Computed values

formula & space group & experiment & functional & remark & carrier thermal conductivity at 300 K according to the Wiedemann–Franz law [W/(m·K)] & Pugh's ratio B/G & speed of longitudinal sound waves [km s⁻¹] & transverse acoustic velocity [km s⁻¹] & average sound speed v_avg [km s⁻¹] & Debye temperature T_D [K] & κ_min [W/(m·K)] \\
\hline
Sc2Mg2Pt3 & R-3m & - & DFT-r2SCAN & metallic, and in good metals electrons carry most of the heat & 46 & 2.60 & 4.22 & 2.13 & 2.38 & 268 & 0.67 \\
tetragonal SrRu2As2 (strontium ruthenium arsenide) & I4/mmm, tetragonal & Debye temperature 271 K (ThCr2Si2-type tetragonal, ceramic, calorimetric, low-temperature heat capacity) & DFT-r2SCAN & metallic, and in good metals electrons carry most of the heat & 20 & 1.98 & 4.38 & 2.41 & 2.69 & 295 & 0.70 \\